First-principles data

With LDA, we obtain for Nb1 S2 Se2 Sn1 (Cm, no. 8) (strained +5.4% in shear between [010] and [100]) a density of states within about 0.2 eV of the Fermi level of 0.339 states/eV per atom, an energy relative to the unstrained cell of 5.152 meV/atom and a shear stress of 1.575 GPa.
Calculations on MoSSe (P-6m2) (+1% uniaxial strain along [0001], other dimensions held) with GFN1-xTB (tight binding) (remark: doubtful: it relaxed to a cell whose proportions differ from the given one's by over 8%; without LO-TO splitting) yield a top optical phonon of 390 cm-1. As measured, MoSSe (P3m1) has a highest zone-centre phonon of 442 cm⁻¹ (film, 1 layer, 10 K, Raman).